First-principles data

Compound, Symmetry, System, Theory, Remark, Result, observed
cubic scandium indium oxide (Sc6In2O), "Fm-3m, #225", "(1 1 1) surface plane, thickness t = 20.5 Å", r2SCAN, -, surface energy 1.30 J/m², -
tetragonal ytterbium gold silicide (YbAu2Si2), "I4/mmm, #139", "(1 0 0) surface plane, thickness t = 10.6 Å", HSE03, doubtful, density of states within about 0.2 eV of the Fermi level 0.364 states/eV per atom, -
monoclinic BiBO3, "P2_1/c, #14", "antimony on the bismuth site (Sb(Bi)), 1 of 8 replaced", DSH, -, computed widest gap near the Fermi level 5.336 eV; computed gap between filled and empty levels 5.336 eV, -
orthorhombic intermetallic TiNb2Mo3, "Cmm2, #35", "(1 0 0) surface plane, thickness t = 9.5 Å", HSE06, -, work function 3.65 eV, -
orthorhombic magnesium cadmium telluride (MgCd3Te4), "Pmm2, #25", "iodine on the tellurium site (I(Te)) (next to 4 Cd), 12.5% I-doped", HSE06, -, computed widest gap near the Fermi level 1.708 eV; computed gap between filled and empty levels 0.000 eV, -
MgScAu2, P63/mmc, -, PET-OMAD-S (machine-learned potential), -, bulk modulus 105 GPa, -
Be2HgZnS4, Cm, "neutral Li interstitial, 32-atom cell", r2SCAN+rVV10, -, net spin moment of the cell 1 μB; largest spin moment on one atom 0.185 μB, -
orthorhombic SmSeO3Cl, "Pnma, #62", "yttrium on the samarium site (Y(Sm)), 1 of 4 replaced", r2SCAN, -, net spin moment of the cell 15 μB; largest spin moment on one atom 4.844 μB, -
beta-MoTe2, -, "2D form, thickness of 2 layers", HSE06+D3(BJ), -, work function 4.67 eV, "MoTe2 (1T' (monoclinic), P21/m): work function 4.5 eV (film, UPS)"
stibnite Sb2S3, -, "germanium on the sulfur site (Ge(S)) (2-fold site), 1 of 24 replaced", r2SCAN, doubtful: it includes the strain energy of another functional's geometry, substitution energy 1.57 eV, -
triclinic VOF2, "P1, #1", "scandium on the vanadium site (Sc(V)) (site 4 of 4), 1 of 12 replaced", PBEsol, -, net spin moment of the cell 10 μB; largest spin moment on one atom 1.234 μB, -
orthorhombic MoPAs, "Cmc2_1, #36", "(0 1 0) surface plane, thickness t = 5.7 Å", r2SCAN, -, work function 4.93 eV, -
tetragonal yttrium rhodium platinum silicide (YRhPtSi2), "P4/nmm, #129", "neutral antisite platinum on the yttrium sublattice (Pt(Y)), cell size N_atoms = 40", HSE06, -, density of states within about 0.4 eV of the Fermi level 0.257 states/eV per atom, -
tetragonal intermetallic Nb3W2Mo, "P4mm, #99", "neutral vacancy on the tungsten sublattice (V(W)) (14-fold site), cell size N_atoms = 24", PBEsol, -, density of states within about 0.4 eV of the Fermi level 0.820 states/eV per atom, -
monoclinic hafnium molybdenum germanide (Hf2Mo3Ge4), "P2_1/c, #14", "(1 0 0) surface plane, thickness t = 12.8 Å", HISS, -, computed band gap 0.00 eV, -
Sc3Au2Cu, P4/mmm, "(110) surface, 9.4 Å film", r2SCAN+SOC, doubtful: it includes the strain energy of another functional's geometry, surface energy 1.28 J/m², -
monoclinic Ga4AlAs2Sb3, "Cm, #8", "silicon on the antimony site (Si(Sb)) (site 3 of 3), 1 of 9 replaced", r2SCAN, -, lattice constant a 13.88 Å; lattice constant b 4.168 Å; lattice constant c 10.25 Å; mean distance from the doped site to its 4 nearest neighbours 2.416 Å; change in volume per atom -1.856 %, -
trigonal indium bismuth selenide (InBi4Se7), "P-3m1, #164", "neutral vacancy on the bismuth sublattice (V(Bi)) (site 1 of 2), cell size N_atoms = 36", LDA, "doubtful: the average over energy may be far from the value at the Fermi level itself, and can even change the other way", density of states within about 0.4 eV of the Fermi level 0.152 states/eV per atom, -
tetragonal intermetallic Zr5In2Sn, "I4/mcm, #140", -, r2SCAN, -, density of states within about 0.4 eV of the Fermi level 1.065 states/eV per atom, -
monoclinic intermetallic Pd2Au, "C2/c, #15", "(0 0 1) surface plane, thickness t = 6.9 Å", r2SCAN, -, surface energy 1.25 J/m², -
YAgS2, P2/m, "(100) surface, 19.4 Å film", LDA, -, electron affinity 3.50 eV, -
rhombohedral GaAl3BAs5, "R3m, #160", -, r2SCAN+D4, -, hole mass (harmonic mean over directions) 0.188 m_e, -
PbO2, Pnma, "Sn substituting for Pb, 1 in 8", HSE06, doubtful: it includes the strain energy of another functional's geometry, substitution energy -2.44 eV, -
rhombohedral intermetallic Ti2VMo2, "R-3m, #166", "(0001) surface plane, thickness t = 9.0 Å", GAM, -, density of states within about 0.2 eV of the Fermi level 1.288 states/eV per atom, -